First-principles data

Formula & Space group & System & Theory & Remark & Result & experimental value \\
\hline
Mg₂Ga₃AlO₈ & R3m & -0.75% biaxial strain in the (0001) plane & DD-r2SCANH & - & computed smallest valence-to-conduction band gap at the same k-point 6.697 eV & - \\
MgSc2SiO6 & R-3 & - & HSE06 & - & computed smallest valence-to-conduction band gap at the same k-point 6.647 eV & - \\
Na₂CuAg₃Cl₆ & C2 & -2.4% biaxial strain in the (100) plane & r2SCAN & doubtful: the cell's symmetry or starting geometry may have kept it from a lower structure & computed smallest valence-to-conduction band gap at the same k-point 1.306 eV & - \\
MgHg₂SSe₂ & Cmc2₁ & - & r2SCANh & - & computed smallest valence-to-conduction band gap at the same k-point 1.308 eV & - \\
LuNbN₂ & P6₃/mmc & - & HISS & - & computed smallest valence-to-conduction band gap at the same k-point 0.894 eV; hole effective mass (harmonic mean over directions) 0.121 m0 & - \\
KNa2BN2 & I4/mmm & - & rev-vdW-DF2 & - & computed smallest valence-to-conduction band gap at the same k-point 2.284 eV & - \\
La2ZnTiO6 & R-3 & - & RS-DDH & - & computed smallest valence-to-conduction band gap at the same k-point 5.121 eV & La2ZnTiO6 (P21/c): band gap 3.9 eV (powder, diffuse reflectance) \\
RbLaO₂ & P6₃/mmc & - & LDA & - & computed smallest valence-to-conduction band gap at the same k-point 3.501 eV & - \\
MoTe2 & P-6m2 & +3% biaxial strain in the (0001) plane & r2SCAN+rVV10 & - & computed smallest valence-to-conduction band gap at the same k-point 0.919 eV & unstrained MoTe2 (P63/mmc): smallest direct gap 1.03 eV (room-temperature photoluminescence) \\
Ga₇PAs₆ & I4̄m2 & - & LDA & - & computed smallest valence-to-conduction band gap at the same k-point 0.456 eV & - \\
LiAgSe & F4̄3m & - & SCAN0 & - & computed smallest valence-to-conduction band gap at the same k-point 1.749 eV & - \\
Sr2Ge & Fm-3m & - & SCAN & - & computed smallest valence-to-conduction band gap at the same k-point 0.535 eV & - \\
PbCd₃TeSSe₂ & Cm & on the lattice of PbZn3TeSSe2 & HSEsol & doubtful: a control may not isolate what it is meant to, or may not be quite as described & computed smallest valence-to-conduction band gap at the same k-point 2.346 eV & - \\
Pt₂GeO₆ & C2/m & - & rVV10 & - & computed smallest valence-to-conduction band gap at the same k-point 1.768 eV & - \\
scandium vanadate & I4₁/a & on the lattice of LuVO4 & r2SCAN & - & computed smallest valence-to-conduction band gap at the same k-point 2.751 eV & unstrained ScVO4 (I41/amd): optical gap 3.49 eV (77 K, lowest band of the luminescence excitation spectrum) \\
CdB₂GeO₆ & R3̄ & on the lattice of MgB2GeO6 & HSE06 & - & computed smallest valence-to-conduction band gap at the same k-point 6.805 eV & - \\
La₂LuAlS₆ & R3 & - & HSE06 & - & computed smallest valence-to-conduction band gap at the same k-point 3.333 eV & - \\
Al₆AsSb₅ & P3m1 & on the lattice of Ga6AsSb5 & LDA (VWN) & - & computed smallest valence-to-conduction band gap at the same k-point 0.401 eV & - \\
CdZn₄Se₂Te₃ & R3m & +2% uniaxial strain along [1-100] & HSE06 & - & computed smallest valence-to-conduction band gap at the same k-point 1.060 eV; E(ε) − E(0) 2.070 meV per atom; uniaxial normal stress (compression negative) 1.198 GPa & - \\
tin disulfide & Fd3̄m & -3.6% uniaxial strain along [001], other dimensions held & r2SCAN & - & computed smallest valence-to-conduction band gap at the same k-point 1.383 eV & unstrained SnS2 (CdI2 type (C6), P-3m1): smallest direct gap 2.88 eV (direct transition, optical absorption) \\
PdP2 & C2/c & on the lattice of NiP2 & HSE06 & - & computed smallest valence-to-conduction band gap at the same k-point 1.298 eV & - \\
SrB₂PtO₆ & R3̄ & at 4 GPa & revPBE0 & - & computed smallest valence-to-conduction band gap at the same k-point 5.075 eV & - \\
Ca₂MgSe₃ & P3̄m1 & on the lattice of Ca2MgS3 & GW (G0W0@r2SCAN) & - & computed smallest valence-to-conduction band gap at the same k-point 4.633 eV & - \\
RbBa₂SbO & P4/mmm & - & ωB97X & - & computed smallest valence-to-conduction band gap at the same k-point 4.582 eV & - \\
CaSrSi & F-43m & - & HSE06 & - & computed smallest valence-to-conduction band gap at the same k-point 0.945 eV & - \\
Na₂SiP₂ & Ibam & - & HLE17 & - & computed smallest valence-to-conduction band gap at the same k-point 1.903 eV & - \\
Li₂TlGaSe₄ & I4̄ & - & HSE06 & - & computed smallest valence-to-conduction band gap at the same k-point 2.163 eV & - \\
ordered ZnSe₀.₁₂₅Te₀.₈₇₅ & P3m1 & - & r2SCAN0 & - & computed smallest valence-to-conduction band gap at the same k-point 2.582 eV & - \\
Cd₃PbSe₄ & R3m & - & HSE06 & - & computed smallest valence-to-conduction band gap at the same k-point 1.867 eV & - \\
Li7TaO6 & R3 & +1.2% biaxial strain in the (0001) plane & HSE06 & - & computed smallest valence-to-conduction band gap at the same k-point 5.901 eV & - \\
aluminum arsenate & P3₁21 & - & DD-r2SCANH & - & computed smallest valence-to-conduction band gap at the same k-point 8.905 eV & - \\
Na₂Li₂SnO₄ & C2/m & -1.5% uniaxial strain along [100] & HSE06 & - & computed smallest valence-to-conduction band gap at the same k-point 3.909 eV & - \\